Simulation summary

[GFN1-xTB (tight binding)] monoclinic Mo₃S₄Se₂ (space group Cm), +3% equibiaxial strain in (001) (remark: doubtful: it relaxed to a cell whose proportions differ from the given one's by over 8%): calculated electronic band gap = 0.92 eV
[r2SCAN+SOC] Au8Ag3 (space group C2/m), -1.5% biaxial strain in the (001) plane: calculated electronic band gap = 0.00 eV
[DFT-r2SCAN] triclinic AuClI₂K₄ (space group P1̄): calculated electronic band gap = 3.38 eV
[DFT (LDA)] tetragonal AgF₂LiSr₂Te₂ (space group P4̄m2): calculated electronic band gap = 1.95 eV
[mBEEF] rhombohedral BiCaSSe (space group R3m): calculated electronic band gap = 0.00 eV
[PBEsol0] orthorhombic NaO₃Ta (space group Pnma), P = 3 GPa: calculated electronic band gap = 4.54 eV [experiment: NaO3Ta (orthorhombic, Pnma) at ambient pressure: band gap 4.1 eV (direct)]
[DFT-HSE06] rhombohedral BaGe₇P₁₂ (space group R3̄), -2% equibiaxial strain in (0001): calculated electronic band gap = 1.70 eV [experiment: unstrained BaGe7P12 (R-3): band gap 1.6 eV (powder, diffuse reflectance)]
[SCAN0] monoclinic CdHgSe₃TeZn₂ (space group Cm), Cm site ordering, fraction of unlike pairs = 67%: calculated electronic band gap = 1.92 eV
[HSE03] AlInSi2S6 (space group P312): calculated electronic band gap = 2.51 eV
[DFT-HSE06] monoclinic In₆S₇ (space group P2₁/m), -2.25% equibiaxial strain in (010): calculated electronic band gap = 0.60 eV [experiment: unstrained In6S7 (P21/m): band gap 0.93 eV (optical band-edge spectroscopy)]
[DFT-HSE06] Ag2SnGeSi2P6 (space group P1), P1 order with 50% unlike pairs (remark: doubtful): calculated electronic band gap = 0.39 eV
[HSE06+D3(BJ)] trigonal C₆H₁₀O₃ (space group P3₂), P = 6 GPa: calculated electronic band gap = 6.15 eV
[HISS] orthorhombic IrLaPb₂ (space group Cmcm): calculated electronic band gap = 0.00 eV
[DD-r2SCANH] triclinic Ag₃AuHg₂O₈ (space group P1̄): calculated electronic band gap = 1.63 eV
[DFT-HSE06] tetragonal Br₂CrFGa (space group P4/mmm), opposite spins on successive (110) layers (remark: doubtful): calculated electronic band gap = 1.69 eV
[DFT (LDA)] monoclinic Ca₂MoO₅ (space group C2), -2.25% equibiaxial strain in (001): calculated electronic band gap = 3.04 eV